Calculated properties

TaVN2 [P-6m2], on the lattice of TaNbN2 by revTPSS -> calculated band gap 0.00 eV
MoZrS$_4$ [P-6m2, no. 187] by vdW-DF (remark: doubtful) -> density of states within about 0.2 eV of the Fermi level 0.126 states/eV per atom
In$_4$FeMnO$_8$ [F-43m, no. 216], biaxial ε$_∥$ = -1%, (001) plane by MACE-MPA-0 (machine-learned potential) (remark: not the ground state) -> volume 13.6 Å³/atom
ScAuSe$_2$ [P3m1, no. 156] by HSE06 -> calculated band gap 0.72 eV
CdSeMoO$_6$, two-dimensional structure, under an in-plane biaxial strain of +1.5% by HSE06@PBE -> calculated smallest direct gap 5.043 eV
In3GaNAs3 [Pmm2] by WC -> volume 23.5 Å³/atom
AlAuMn$_2$ [Pmmm, no. 47] by PBEsol -> longest distance from Au to its first shell of neighbours 2.802 Å
α-PbO2-type GeO$_2$ by HSEsol -> calculated smallest direct gap 3.718 eV; vs expt.: GeO2 (rutile, P42/mnm): band gap 4.68 eV (10 K, optical absorption)
InSc$_5$N$_6$ [P2/m, no. 10] by r2SCAN (remark: without LO-TO splitting) -> top optical phonon 653 cm-1
NiPdGe$_2$ [Pmn2$_1$, no. 31] by PBEsol -> volume 14.6 Å³/atom
brookite TiO$_2$ by PBE -> calculated smallest direct gap 2.338 eV; vs expt.: band gap 3.0 eV (brookite)
CoCs$_3$F$_5$ [P4/mbm, no. 127] by r2SCAN -> largest spin moment on one atom 2.700 μB
Heusler InCu$_2$Lu [Fm-3m, no. 225] by vdW-DF-C09 (remark: doubtful: it includes the strain energy of another functional's geometry) -> energy of formation -0.31 eV/atom
InCuO$_2$ [P4mm, no. 99], at 8 GPa by PBE -> volume 11.5 Å³/atom; vs expt.: InCuO2 (R-3m) at ambient pressure: volume 13.60 Å³/atom (diffraction)
GeBiSb$_3$Te$_7$ [P3m1, no. 156], biaxially strained by +1.5% in the (0001) plane, cell otherwise fixed by r2SCAN+rVV10 -> energy relative to the unstrained cell 4.174 meV/atom, mean in-plane stress, positive in tension 1.383 GPa
Ni$_2$CeSiGe [I4mm, no. 107], +2.25% shear deformation between [001] and [110] by PBE -> mean distance to the nearest neighbour 2.480 Å, shortest distance from Ni to its first shell of neighbours 2.313 Å, longest distance from Ni to its first shell of neighbours 2.400 Å